{"compound": "Cd2SSe", "space_group": "R3m", "method": "HSE06", "computed bandgap [eV]": 1.65}
{"compound": "NaLaVO4", "space_group": "P4/nmm", "system": "-1.5% strain applied along the [001] axis", "method": "HSE12", "remark": "not the ground state", "computed bandgap [eV]": 3.28}
{"compound": "Y3AsTe2", "space_group": "P-3m1", "system": "(0001) in-plane biaxial strain of +1.5%, no out-of-plane cell relaxation", "method": "HISS+SOC", "computed bandgap [eV]": 0.00}
{"compound": "InGa2AlSb4", "space_group": "I-4", "method": "GW (G0W0 from PBEsol)", "computed bandgap [eV]": 0.84}
{"compound": "AgTeO", "space_group": "P1", "system": "-3% biaxial strain parallel to (001)", "method": "r²SCAN-L", "computed bandgap [eV]": 0.89}
{"compound": "ZrPd2Al", "space_group": "Fm-3m", "system": "keeping the ZrPd2In lattice", "method": "r2SCAN", "computed bandgap [eV]": 0.00, "observed": "unstrained ZrPd2Al (Heusler, Fm-3m): band gap 0 eV (a metal, no gap)"}
{"compound": "TiPtAuLi", "space_group": "I-4m2", "system": "keeping the TiPtAuCu lattice", "method": "WC", "computed bandgap [eV]": 0.00}
{"compound": "As4Se5", "space_group": "P21/m", "system": "P = 6 GPa", "method": "rSCAN", "computed bandgap [eV]": 0.74}
{"compound": "ZrV2O4", "space_group": "Imma", "method": "HSE06", "computed bandgap [eV]": 2.63}
{"compound": "MgHgSiGeAs4", "space_group": "I-4", "method": "AM05", "computed bandgap [eV]": 0.30}
{"compound": "Sr2CoZnO2Se2", "space_group": "P3m1", "system": "-1.5% strain applied along the [11-20] axis", "method": "LC-ωPBE", "remark": "not the ground state", "computed bandgap [eV]": 7.30}
{"compound": "HfTa3Ga4Sb4", "space_group": "I4mm", "method": "vdW-DF-cx", "computed bandgap [eV]": 0.00}
{"compound": "BiSeBr", "space_group": "P63mc", "method": "DD-RSH-CAM", "computed bandgap [eV]": 2.19, "observed": "BiSeBr (Pnma): optical gap 1.54 eV (light polarised E perpendicular to c)"}
{"compound": "CsCu2Cl2I", "space_group": "P21/m", "method": "GW (G0W0 from r²SCAN)", "computed bandgap [eV]": 3.53}
{"compound": "Cd3BAsO3", "space_group": "P63/mmc", "system": "keeping the Ca3BAsO3 lattice", "method": "r²SCAN50", "computed bandgap [eV]": 1.67}
{"compound": "chalcopyrite ZnSiAs2", "system": "P = 3 GPa", "method": "HSE06", "computed bandgap [eV]": 1.75, "observed": "ZnSiAs2 (I-42d) at ambient pressure: band gap 1.74 eV (experimental pseudodirect gap quoted from Landolt-Börnstein)"}
{"compound": "Pt4Ge4Te3S", "space_group": "R3", "method": "evGW@r²SCAN", "computed bandgap [eV]": 0.64}
{"compound": "Nb2Pt", "space_group": "I4/mcm", "system": "+0.8% biaxial strain parallel to (001)", "method": "r2SCAN", "computed bandgap [eV]": 0.00, "observed": "unstrained Nb2Pt (P42/mnm): band gap 0 eV (a metal, no gap)"}
{"compound": "Cs6OTe2", "space_group": "Fm-3m", "method": "HSE06", "computed bandgap [eV]": 2.36}
{"compound": "CdZn3Se2Te2", "space_group": "Cm", "system": "(001) in-plane biaxial strain of +3.6%, no out-of-plane cell relaxation", "method": "revPBE0", "computed bandgap [eV]": 1.95}
{"compound": "Ca4Cl3FAt4", "space_group": "I-42m", "method": "HSE06+D3", "computed bandgap [eV]": 3.95}
{"compound": "Sr2F2ClBr", "space_group": "P4mm", "method": "MS2", "computed bandgap [eV]": 6.12}
{"compound": "rhombohedral BaTiO3", "space_group": "R3m", "system": "-1.6% strain applied along the [1-100] axis", "method": "HSE06", "computed bandgap [eV]": 3.66, "observed": "BaTiO3 (P4mm): band gap 3.3 eV (n-type)"}
{"compound": "Y3ZnNiCuAl3", "space_group": "P-6", "method": "HSE06", "computed bandgap [eV]": 0.00}
{"compound": "ScAl4Sb3P2", "space_group": "P1", "method": "PBEsol", "computed bandgap [eV]": 1.05}
{"compound": "SrPbTi2O6", "space_group": "Pmm2", "method": "HSE06", "computed bandgap [eV]": 3.39, "observed": "Pb0.5Sr0.5TiO3 (alloy): optical gap 3.55 eV (film)"}
{"compound": "Rb2AuCuTe2", "space_group": "P-6m2", "system": "keeping the K2AuCuTe2 lattice", "method": "HSE06", "computed bandgap [eV]": 0.46}
{"compound": "Ca2AgY", "space_group": "P4mm", "system": "keeping the Ca2MgY lattice", "method": "HSE06", "computed bandgap [eV]": 0.00}
{"compound": "Zr2S", "space_group": "P63/mmc", "system": "+0.75% strain applied along the [0001] axis", "method": "HSEsol", "computed bandgap [eV]": 0.00}
{"compound": "SrMg2InZn", "space_group": "I4mm", "system": "keeping the SrMg2InSn lattice", "method": "HSE06", "computed bandgap [eV]": 0.00}
{"compound": "LaAs2O4I", "space_group": "P4/mmm", "method": "r2SCAN", "computed bandgap [eV]": 0.00}
{"compound": "CdZn2S3", "space_group": "I-4m2", "system": "(001) in-plane biaxial strain of +3%, no out-of-plane cell relaxation", "method": "HSE06", "computed bandgap [eV]": 2.59}